Task: estimate the HSE result for Na7Co2O6 (C2/c).
Answer: spin moment at the Co site 2.76 μB and spin moment at the O site 0.31 μB

Task: estimate the r2SCAN+D4 result for BiO(IO3) (Pca21).
Answer: cell length a 5.633 angstrom, lattice parameter b 11.053 angstrom and cell length c 5.714 angstrom
Measurements on it find a = 5.658, b = 11.039, c = 5.748 Å (296 K, diffraction, on the paper's own axes).

Q: What does GGA-PBEsol give for rock salt KCl (Fm-3m) (using the r2SCAN-rVV10 relaxed structure) (remark: on the structure from r²SCAN+rVV10, of the electrons alone, at long wavelengths)?
A: The n is 1.55 and the refractive index anisotropy (Δn) is 0.000.
Experiment gives it a refractive index of 1.4903 (face-centered cubic).

Task: estimate the PBE+D3 result for CsCl-type LuPd (Pm-3m).
Answer: net spin moment 0.00 μ_B/atom

Q: What does G0W0 from r2SCAN give for Pd(IO3)2 (Pbca) (using the r2SCAN-rVV10 relaxed structure)?
A: The theoretical bandgap energy is 2.79 eV.

Task: estimate the r2SCAN+rVV10 result for CeMoO4Cl (Pc).
Answer: cell length a 9.513 angstrom, lattice parameter b 5.782 angstrom, cell length c 7.870 angstrom and interaxial angle β 90.04 deg

Q: What does r²SCAN give for ilmenite (FeTiO3)?
A: The bulk modulus K is 200 GPa.
Experiment gives it a bulk modulus of 170 GPa (ilmenite, 298 K).

Task: estimate the MS2 result for Ti2AlC MAX phase (P63/mmc).
Answer: cell length a 3.054 angstrom and cell length c 13.657 angstrom
Experimentally, it has a = 3.056, c = 13.623 Å.